First-principles data

W2Al2S5O3 in Imm2; AM05; formation energy: -1.20 eV per atom
Hf3TiSe5Te3 in P3m1, no. 156; r2SCAN+rVV10; density of states within about 0.4 eV of the Fermi level: 0.257 states/eV per atom
Ti5Ru in Cmmm, no. 65; DFT (PBEsol); formation energy: -0.25 eV per atom
ordered Hf0.2Ti0.8S2 in C2/m, no. 12, biaxially strained by +1.6% in the (001) plane, cell otherwise fixed; GW (G0W0 from r2SCAN); theoretical smallest direct gap: 1.271 eV
Zn3Se2Te in Imm2, no. 44, -3% (001) biaxial strain; r2SCAN meta-GGA; lattice constant a: 3.996 Å; lattice constant b: 11.97 Å; lattice constant c: 5.997 Å; density: 5.575 g/cm³; mean distance to the nearest neighbour: 2.465 Å; shortest distance from Zn to its first shell of neighbours: 2.436 Å
Li2RaGeSe4 in I-42m, no. 121, -0.8% (001) biaxial strain; r2SCAN meta-GGA (remark: without LO-TO splitting); highest zone-center phonon frequency: 298 cm⁻¹
CaLa2CSn in P4/mmm, no. 123; HSE06 hybrid DFT; density of states within about 0.4 eV of the Fermi level: 0.168 states/eV per atom
YAgSn in F-43m; HSE06 hybrid DFT; volume: 25.2 Å³ per atom
Co3Ge in Pm-3m; HSE06 hybrid DFT; net magnetic moment: 1.29 μB per atom
HfTiSi2O8 in I-4m2; HSE06 hybrid DFT; theoretical smallest direct gap: 4.466 eV
LiFeF4 in Cmmm, no. 65, uniaxial [100] strain of +1.6%; LDA+U; net magnetic moment: 0.00 μB per atom
AlCoMoNi in Pmmm; PBEsol+DMFT; largest lasting moment of a d shell in the paramagnet: 0.517 μB; largest instantaneous moment of a d shell: 1.783 μB; mass enhancement of the quasiparticles: 1.575
zinc-blende aluminum phosphide in F-43m, no. 216; LC-ωPBE; theoretical band gap: 6.76 eV [experiment: band gap 2.5 eV]
Ba2ZrSnO6 in Fm-3m, no. 225, under 3 GPa; DFT (PBEsol) (remark: without LO-TO splitting); highest zone-center phonon frequency: 793 cm⁻¹
TiSiC2 in P3m1, no. 156, uniaxial [0001] strain of -3%; HSE06 hybrid DFT; theoretical band gap: 1.77 eV
HfCo2Ga in Fm-3m; BEEF-vdW (remark: without LO-TO splitting); highest zone-center phonon frequency: 210 cm⁻¹